## BaSF (space group C2/m)
DFT (r2SCAN) results
V/N: 22.8 Å3/atom
lab value: volume = 22.68 Å³/atom (293 K, diffraction)

## AgIn2BiTe2 (space group I-4m2)
DFT (r2SCAN) results
V/N: 35.6 Å3/atom

## Rb2PdBr3I (space group Amm2)
LAK results
V/N: 39.0 Å3/atom

## Sc4TiIn5 (space group P4/mmm)
DFT (r2SCAN) results
V/N: 21.6 Å3/atom

## β-CsBiS2 (space group P2_1/c)
DFT (r2SCAN) results
V/N: 34.7 Å3/atom

## GaAlS2Se (space group Cm)
hybrid DFT (HSE06) results
V/N: 23.4 Å3/atom

## BeSeO (space group P2_13)
MACE-MPA-0 (machine-learned potential) results
V/N: 11.6 Å3/atom

## rock-salt HfN
hybrid DFT (HSE06) results
V/N: 11.5 Å3/atom
lab value: volume = 11.53 Å³/atom (diffraction)

## Zr5Fe4Rh (space group P4/mmm)
SevenNet-l3i5 (machine-learned potential) results
V/N: 16.4 Å3/atom

## Ag8In3 (space group C2/m)
MACE-MPA-0 (machine-learned potential) results
V/N: 19.1 Å3/atom

## PdPtF8 (space group Imm2)
hybrid DFT (HSE06) results
V/N: 13.2 Å3/atom

## ordered LaAl0.5Ga0.5O3 (space group P2_1/c)
MACE-MPA-0 (machine-learned potential) results
V/N: 11.7 Å3/atom

## Na3HClF (space group C2/m)
DFT (r2SCAN) results
V/N: 16.4 Å3/atom

## Ba2CaFeO6 (space group Fm-3m)
MACE-MPA-0 (machine-learned potential) results
V/N: 14.5 Å3/atom

## TaNb2CrN2 (space group P4/nmm)
DFT-PBEsol results
V/N: 11.9 Å3/atom

## Fe2Ir3 (space group R-3m)
PET-OMat-S (machine-learned potential) results
V/N: 13.6 Å3/atom